DFT results

Te2 Zr1 (Fd$\bar{3}$m)
functional: HSE06
remark: without LO-TO splitting
top zone-centre optical mode: 214 1/cm

In3GaAlSb5 (R3m)
functional: r2SCAN
remark: without LO-TO splitting
top zone-centre optical mode: 314 1/cm

Cu1 Ir2 Y2 (Immm), uniaxially strained by -1.5% along [010]
functional: PBEsol
remark: without LO-TO splitting
top zone-centre optical mode: 222 1/cm

Ag1 Ca1 Se4 Sr1 Y1 (P2/m), +0.8% (001) biaxial strain
functional: PBEsol
remark: without LO-TO splitting
top zone-centre optical mode: 226 1/cm

Cd2 Ge1 O10 Si3 (P$\bar{1}$)
functional: PBEsol
remark: without LO-TO splitting
top zone-centre optical mode: 975 1/cm

Ba4 S1 Se3 (P4/mmm)
functional: PBEsol
remark: without LO-TO splitting
top zone-centre optical mode: 192 1/cm

CuSO4 (I-4), on the lattice of AgSO4
functional: MACE-MPA-0 (machine-learned potential)
remark: doubtful: it relaxed to a cell whose proportions differ from the given one's by over 8%; without LO-TO splitting
top zone-centre optical mode: 942 1/cm
measured: unstrained CuSO4 (Pnma): highest zone-centre phonon = 1195 cm⁻¹ (powder, Raman)

Au2 Ga1 Mn1 (Fm$\bar{3}$m), uniaxially strained by -1.2% along [110]
functional: HSE06
remark: without LO-TO splitting
top zone-centre optical mode: 173 1/cm

Ta5 Zr1 (Cmmm)
functional: r2SCAN
remark: without LO-TO splitting
top zone-centre optical mode: 178 1/cm

Al3 Cu1 Ge2 Mg3 (P$\bar{6}$2m)
functional: PET-MAD-S 1.6 (machine-learned potential)
remark: without LO-TO splitting
top zone-centre optical mode: 335 1/cm

As2 Se3 (P$\bar{3}$m1)
functional: r2SCAN+D3(BJ)
remark: without LO-TO splitting
top zone-centre optical mode: 258 1/cm

Au1 Pd2 Sc1 (P4/mmm)
functional: PBEsol
remark: without LO-TO splitting
top zone-centre optical mode: 213 1/cm